First-principles data

When monoclinic GaAl₃N₄ [Pm, monoclinic] is calculated with DFT-PBEsol, the distance from nitrogen to the closest atom in its first coordination shell is 1.881 Å and the distance from nitrogen to the furthest atom in its first coordination sphere is 1.958 Å.

We ran DFT-PBEsol on rhombohedral Li₃Ni₃AgO₈ [R-3m, rhombohedral] (+3% biaxial strain in the (0001) plane) (remark: doubtful: the average over energy may be far from the value at the Fermi level itself, and can even change the other way) and found that its N(E) within ~0.4 eV of E_F is 0.516 states/eV per atom.

As measured, unstrained SiC (R3m) has a volume of 10.36 Å³/atom (diffraction). We ran Vashishta (force field) on 4H-silicon carbide (+1.5% biaxial strain in the (0001) plane) and found that its mean atomic volume is 10.5 Å³/atom.

We ran DFT-PBEsol on rhombohedral ScInN₂ [R-3m, rhombohedral] (-3% uniaxial strain along [0001]) and found that its mean atomic volume is 11.6 Å³/atom.

When tetragonal TlGaSb₂ [P-4m2, tetragonal] is calculated with vdW-DF-cx, the softest optical mode frequency at q = 0 (negative if unstable) is 21.80 1/cm.

When hexagonal LaRh₃Si₂ [P6/mmm, hexagonal] is calculated with DFT-r2SCAN (remark: doubtful), the N(E) within ~0.2 eV of E_F is 0.223 states/eV per atom.

We ran optB88-vdW on orthorhombic PbSiGe₂ [Ima2, orthorhombic] (C2 order) and found that its calculated band gap is 0.00 eV.

When monoclinic ZrGeSi₂O₈ [P2/m, monoclinic] (-2% biaxial strain in the (100) plane) is calculated with DFT-r2SCAN, the electron effective mass m* is 0.80 m₀.

We ran RPBE on anti-CdCl2-type caesium oxide (-2.25% biaxial strain in the (0001) plane) (remark: doubtful: it relaxed to a cell whose proportions differ from the given one's by over 8%) and found that its softest optical mode frequency at q = 0 (negative if unstable) is 42.78 1/cm.

We ran DFT-PBEsol on orthorhombic disilicon dinitride oxide [Cmc2₁, orthorhombic] (-1% biaxial strain in the (100) plane) and found that its strain energy is 2.221 meV per atom and its half-trace of the in-plane stress tensor (compression negative) is -2.714 GPa.

When an isolated sheet of Ga₂Te₂ClI (+0.75% biaxial strain in its plane) is calculated with DFT-PBEsol, the calculated band gap is 1.69 eV.

When rhombohedral RuNiGe₄ [R-3m, rhombohedral] (+2% biaxial strain in the (10-10) plane) is calculated with DFT-r2SCAN, the unit-cell edge length c is 20.60 Å, the calculated density is 7.669 g/cm3, the average nearest-neighbour interatomic distance is 2.475 Å, the distance from nickel to the closest atom in its first coordination shell is 2.460 Å, the distance from nickel to the furthest atom in its first coordination sphere is 2.506 Å and the strain component in the direction normal to (10-10) is -2.629 %.